Computed values

compound, space group, system, method, remark, volume [Å³ per atom], experiment
Ir2PdCd3, Cmmm, -, HSE06, -, 16.6, -
AgCu4Al3, P3m1, -, MACE-MPA-0 (machine-learned potential), -, 14.2, -
MoPt3, "Pmmn, No. 59", -, HSE06, -, 15.0, -
La2SrIn, "P4/mmm, No. 123", -, mBEEF, doubtful: it relaxed to a cell whose proportions differ from the given one's by over 8%, 39.3, -
Zn2Sn2AsBiSb2, "C2, No. 5", -, PBEsol, -, 30.1, -
C2HgN2S2, C2/m, -, r²SCAN+rVV10+SOC, -, 19.1, volume = 20.12 Å³/atom (diffraction)
Ga3AlPAs3, "Amm2, No. 38", -, PBEsol, -, 22.1, -
HfSnO4, "Pmn2_1, No. 31", -, PBEsol, -, 10.2, -
PdAlSn, "F-43m, No. 216", -, HSE06, -, 19.4, -
Ti2InC, "P6_3/mmc, No. 194", [0001] axis strained uniaxially by -1.5%, LDA, -, 14.2, -
TiRhSi, "Pnma, No. 62", -, mBEEF, -, 14.1, -
B2 ScIr, "Pm-3m, No. 221", -, PET-OMAD-S (machine-learned potential), -, 16.2, volume = 16.48 Å³/atom (diffraction)
Rb2KTeH, "P4/mmm, No. 123", [100] axis strained uniaxially by +3%, r²SCAN+D3(BJ)-ATM, -, 33.6, -
Li4TiS4, "I-42m, No. 121", -, optB88-vdW, -, 20.4, -
pyrochlore Lu2Ti2O7, -, -, MACE-MPA-0 (machine-learned potential), -, 11.5, -
InGa3AlSb5, "R3m, No. 160", -, PBEsol, -, 29.9, -
chalcopyrite ZnGeSb2, "I-42d, No. 122", "biaxial ε_∥ = -3%, (001) plane", PET-OMAD-S (machine-learned potential), -, 27.3, -
YNiSi, "P6_3/mmc, No. 194", -, PBEsol, -, 17.6, -
Cs2NaZnF6, "Fm-3m, No. 225", pressurized to 8 GPa, AM05, -, 14.6, -
LaOsSi3, "I4mm, No. 107", "biaxial ε_∥ = -2%, (001) plane", PBEsol, -, 17.5, -
AgCuIn, "I4mm, No. 107", "biaxial ε_∥ = -4.5%, (100) plane", TM, -, 16.3, -
Cd2Zn3S2Se3, Imm2, +1.5% biaxial strain in the (001) plane, r²SCAN+D4, -, 23.6, -
Al2Se5, "I4/m, No. 87", [100] axis strained uniaxially by +1%, PBEsol, -, 23.9, -
CsRbH2S2, "Pm, No. 6", "biaxial ε_∥ = +0.75%, (100) plane", HSE06, -, 30.0, -